Computed values

[HSE06@PBE] GaAl2PAs2 [P3m1, #156], at 1.5 GPa: theoretical min. direct gap = 2.333 eV
[PBE] β-Zr [Im-3m], at 1.5 GPa: volume per atom = 22 A^3/atom; vs lab value: Zr (Im-3m) at ambient pressure: volume 23.72 Å³/atom (diffraction)
[revPBE] VMo2N3 [P63/mmc, #194] (remark: doubtful: it includes the strain energy of another functional's geometry): configurational energy (P-6m2 ordering taken as zero) = -12.91 meV atom⁻¹
[PBE] cubic perovskite cesium calcium bromide: bulk modulus K = 20 GPa
[PET-OMat-S (machine-learned potential)] AuMnV2O7 [C2, #5]: volume per atom = 14 A^3/atom
[PBEsol] Mg2ZnO3 [P-3m1, #164], -1.5% uniaxial strain along [0001]: volume per atom = 9 A^3/atom
[PW91] D019 V3Sn: DOS near EF (about ±0.2 eV) = 1.296 states/eV per atom
[PBE+D3(BJ)] Sb2Te3 (antimony(III) telluride), isolated sheet, +0.5% biaxial strain in its plane: strain energy per atom = 0.347 meV atom⁻¹, average in-plane stress (tensile positive) = 0.385 N/m
[LDA] BN (boron nitride), isolated sheet (remark: without LO-TO splitting): top zone-centre optical mode = 1388 cm-1
[PET-OMat-S (machine-learned potential)] Sr2LaIn [Fm-3m, #225]: stiffness matrix element C11 = 11.32 GPa, stiffness matrix element C12 = 25.16 GPa, stiffness matrix element C44 = 15.44 GPa
[r2SCAN] Sr2TiSnO6 [P4/mmm, #123]: formation energy from the elements = -3.0 eV atom⁻¹
[PBE] MgSnAs2 [R3m, #160], +0.75% uniaxial strain along [11-20]: volume per atom = 29 A^3/atom
[LDA] SnSi4Ge5 [I-4, #82] (remark: without LO-TO splitting): top zone-centre optical mode = 406 cm-1
[PBEsol] Sc2InN3 [Immm, #71], +2.4% biaxial strain in the (001) plane, other dimensions held: mean nearest-neighbor separation = 2.258 angstrom, smallest first-neighbour distance of nitrogen = 2.230 angstrom, first-shell N bond distance (max.) = 2.356 angstrom
[PBE+D3(BJ)] Ga4Te3S [P3m1, #156], -3% biaxial strain in the (0001) plane: frequency of the lowest Γ-point optical mode (negative values denote imaginary frequencies) = 16.70 cm-1
[GLLB-SC] HfZrSe4 [P-4m2, #115]: orientationally averaged effective hole mass (harmonic average) = 0.353 m0